Calculated properties

| Formula | Symmetry | Case | measured | Functional | Remark | Result |
|---|---|---|---|---|---|---|
| CdZrF6 | Cmme | - | - | DFT-PBEsol | - | reflectance (589 nm) 6.813 %; real part of the complex refractive index at 589 nm 1.706; extinction coefficient k at 589 nm 0.000; real part of the complex refractive index at 193 nm 2.108 |
| C10H6I6N2O2 | No. 2 | - | - | DFT (LDA) | doubtful | electron band mass 2.53 m_0 |
| TiHf2Te6 | No. 12 | - | - | r2SCAN+rVV10 | - | DOS within ~0.2 eV of E_F 0.263 states/eV per atom |
| uranium arsenide | No. 194 | started as wurtzite | - | DFT-r2SCAN | doubtful | polycrystalline shear modulus in the Voigt-Reuss-Hill approximation 15.98 GPa; aggregate Young's modulus Y (VRH) 43.94 GPa; Voigt-Reuss-Hill Poisson ratio ν_VRH 0.375 |
| InBi | P4/nmm | +2.4% biaxial strain in the (110) plane | - | mBEEF | - | calculated E_g 0.00 eV |
| SbAs3Te6 | P21/m | +1.2% biaxial strain in the (001) plane | - | DFT-HSE06 | - | calculated E_g 0.67 eV |
| SrBi2SnO6 | R3 | -2.4% biaxial strain in the (10-10) plane | - | DD-r2SCANH | - | calculated minimum direct band gap 5.303 eV |
| Ti2GaAl3 | R-3m | on the lattice of Hf2GaAl3 | - | PET-MAD-S 1.6 (machine-learned potential) | - | second-order elastic constant C44 64.79 GPa; Voigt-Reuss-Hill Poisson ratio ν_VRH 0.166; longitudinal sound speed in the polycrystalline material 6.388 km s⁻¹; isotropic aggregate V_S 4.044 km s⁻¹; Debye temperature (elastic) 517.4 K |
| NiCaF6 | No. 148 | +1.2% biaxial strain in the (11-20) plane | - | MACE-MPA-0 (machine-learned potential) | - | strain energy 0.534 meV atom⁻¹; mean biaxial stress (tension positive) 0.493 GPa |
| Al2PtCo2Ti | No. 38 | - | - | MS-B86bl | - | DOS within ~0.2 eV of E_F 0.340 states/eV per atom; degree of spin polarisation around E_F 74.26 %; highest spin moment of any atom 1.150 μB |
| double perovskite WCdBa2O6 | No. 225 | at 3 GPa | - | DFT-PBEsol | - | lowest zone-center optical phonon frequency (negative if imaginary) -111.6 1/cm; average high-frequency dielectric constant 4.862; long-wavelength index of refraction (isotropic average) 2.205; birefringence n_∥ − n_⊥ relative to the optic axis 0.000 |
| zinc orthovanadate | No. 166 | -1% biaxial strain in the (0001) plane | - | MACE-MPA-0 (machine-learned potential) | - | atomic volume 11.6 Å³/atom |
| zirconium disulfide | No. 186 | - | - | r2SCAN+D3(BJ) | - | electron band mass 0.71 m_0 |
| GaAgSeSO8 | No. 12 | C2/m order with 100% unlike pairs | - | MACE-MPA-0+D3(BJ) (machine-learned potential) | - | isotropic aggregate V_S 2.094 km s⁻¹; Debye temperature (elastic) 293.1 K |
| C4H10Se | No. 1 | +1% biaxial strain in the (010) plane | - | r2SCAN+D3(BJ) | - | calculated E_g 3.95 eV |
| PbFe3Te2 | No. 194 | on the lattice of Fe3GeTe2 | - | rVV10 | - | mean NN distance 2.576 angstrom; mean Pb-site bond distance (CN = 3) 2.349 angstrom |
| arsenic monosulfide | No. 36 | at 4.5 GPa | - | DFT-r2SCAN | doubtful: it includes the strain energy of another functional's geometry | enthalpy relative to the C2/c phase 225.1 meV atom⁻¹ |
| FeRuP2 | No. 11 | - | - | DFT-PBEsol | - | magnetic moment per atom 0.06 μB per atom |
| VMoSeTe3 | No. 156 | - | - | DFT-HSE06 | - | calculated E_g 0.00 eV |
| Au2N2C2SO | No. 6 | - | - | HSE06+D3(BJ) | doubtful: it includes the strain energy of another functional's geometry | formation energy 0.19 eV/atom |
| silver indium selenide | No. 84 | - | AgInSe2 (chalcopyrite, I-42d): band gap 1.23 eV (100 K, optical absorption) | DFT-HSE06 | - | calculated E_g 3.21 eV |
| FeTlH6 | No. 148 | - | - | DFT-r2SCAN | not the ground state | DOS within ~0.2 eV of E_F 0.423 states/eV per atom; degree of spin polarisation around E_F -73.36 %; highest spin moment of any atom 2.201 μB |
| Li2MgSiS2Se2 | No. 5 | - | - | DFT-PBEsol | - | mass per unit volume 2.807 g/cm3; mean NN distance 2.280 angstrom; cell parameter a 12.40 angstrom; lattice constant b 5.524 angstrom; c-axis lattice parameter 5.509 angstrom; lattice angle β of the conventional cell 115.3 deg |
| Zn4FeSc2Ge2 | No. 139 | on the lattice of Sc2FeAl4Ge2 | - | MACE-MPA-0 (machine-learned potential) | - | K_0 99 GPa |
| SnZrHf2S8 | No. 1 | at 0.5 GPa | - | evGW@r2SCAN | - | calculated minimum direct band gap 1.949 eV |
| Zn5CdMgO7 | No. 160 | - | - | BLYP | - | calculated E_g 0.69 eV |
| B2Cl3I3 | No. 174 | at 1.5 GPa | - | HSE06+BSE | - | E_b (lowest direct exciton) 1.609 eV |
| C13H6Cl2N3O2 | P21/c | - | - | HSE06+D3 | - | calculated minimum direct band gap 1.185 eV |
| V2NiMnO7 | No. 5 | -4.5% uniaxial strain along [001] | - | DFT-HSE06 | not the ground state; doubtful: it relaxed to a cell whose proportions differ from the given one's by over 8% | calculated E_g 3.17 eV |
| Cs2TeCl4Br2 | No. 139 | - | - | DFT-HSE06 | - | calculated E_g 3.08 eV |
| HfPd3 | Pm-3m | - | - | DFT-r2SCAN | - | calculated E_g 0.00 eV |
| Si6CSn4Ge | P1 | at 6 GPa | - | DFT-HSE06 | - | calculated minimum direct band gap 0.393 eV |